First-principles data

Task: estimate the PBE+U result for the lanthanum manganese niobium oxide LaMn2NbO6 (Pc).
Answer: average volume per atom 13 Å^3/atom

Q: What does GFN1-xTB (tight binding) give for Ga2Al2P3As (Pm) (+2.4% (100) biaxial strain)?
A: The average volume per atom is 23 Å^3/atom.

Q: What does DFT (PBE) give for CuPt-ordered In0.5Ga0.5As (+1% (0001) biaxial strain)?
A: The average volume per atom is 27 Å^3/atom.

Task: estimate the PET-MAD-S 1.6 (machine-learned potential) result for Si8CGe7 (Amm2) (under uniaxial strain of -2% in the [100] direction).
Answer: average volume per atom 19 Å^3/atom

Q: What does SevenNet-0 (machine-learned potential) give for InAl3O6 (Cm)?
A: The average volume per atom is 11 Å^3/atom.

Task: estimate the DFT (PBEsol) result for the potassium molybdenum sulfide KMoS2 (P-1) (under uniaxial strain of -2% in the [100] direction).
Answer: average volume per atom 19 Å^3/atom

Task: estimate the r2SCAN meta-GGA result for SnSi5C6 (C2) (+2.4% (100) biaxial strain).
Answer: average volume per atom 12 Å^3/atom

Q: What does GFN1-xTB (tight binding) give for omega-titanium?
A: The average volume per atom is 18 Å^3/atom.
In the lab, Ti (P63/mmc) shows a volume of 17.66 Å³/atom (diffraction).

Task: estimate the SevenNet-l3i5 (machine-learned potential) result for InAlPSb (P3m1) (-1.6% biaxial strain in the (10-10) plane).
Answer: average volume per atom 27 Å^3/atom

Q: What does MACE-MPA-0 (machine-learned potential) give for the barium tin lead oxide Ba2SnPbO6 (P4/mmm)?
A: The average volume per atom is 16 Å^3/atom.

Q: What does PET-MAD-S 1.6 (machine-learned potential) give for thortveitite (Sc2Si2O7) (C2/m)?
A: The average volume per atom is 12 Å^3/atom.
In the lab, Sc2Si2O7 (C2/m) shows a volume of 11.47 Å³/atom (diffraction).

Task: estimate the DFT (PBEsol) result for BiCuSeO (P4/nmm) (at 7.5 GPa).
Answer: average volume per atom 16 Å^3/atom

Task: estimate the DFT (PBEsol) result for B2 MgAg (Pm-3m).
Answer: average volume per atom 18 Å^3/atom
Experiment gives it a volume of 18.16 Å³/atom (diffraction).

Task: estimate the DFT (PBEsol) result for TaSi2C3 (P3m1) (+1% (0001) biaxial strain).
Answer: average volume per atom 12 Å^3/atom

Task: estimate the SCAN result for 3C-silicon carbide (F-43m).
Answer: average volume per atom 10 Å^3/atom
As measured, SiC (F-43m) has a volume of 10.35 Å³/atom (diffraction).

Task: estimate the DFT (PBE) result for B5N2As3 (Imm2) (at 8 GPa).
Answer: average volume per atom 10 Å^3/atom

Task: estimate the SevenNet-0 (machine-learned potential) result for K2Au2I3F3 (Fmm2).
Answer: average volume per atom 35 Å^3/atom

Task: estimate the PET-OMat-S (machine-learned potential) result for paramelaconite (Cu4O3) (-4.5% (001) biaxial strain).
Answer: average volume per atom 12 Å^3/atom
In the lab, unstrained Cu4O3 (I41/amd) shows a volume of 12.09 Å³/atom (diffraction).

Q: What does PET-MAD-S 1.6 (machine-learned potential) give for GeTaCSn (P3m1) (at 6 GPa)?
A: The average volume per atom is 18 Å^3/atom.

Task: estimate the PET-OMAD-S (machine-learned potential) result for MgBi intermetallic (P-6m2) (+1% (0001) biaxial strain).
Answer: average volume per atom 27 Å^3/atom

Task: estimate the DFT (PBEsol) result for TiNbAl2 intermetallic (Amm2).
Answer: average volume per atom 16 Å^3/atom

Q: What does PET-OMAD-S+D3(BJ) (machine-learned potential) give for As2SeTe2 (R-3m)?
A: The average volume per atom is 24 Å^3/atom.

Task: estimate the DFT-LDA result for ZrPdSe4 (P2/m) (+1.2% uniaxial strain along [001]).
Answer: average volume per atom 21 Å^3/atom

Q: What does DFT-LDA give for Ga7CCl12 (R-3) (at 4 GPa)?
A: The average volume per atom is 18 Å^3/atom.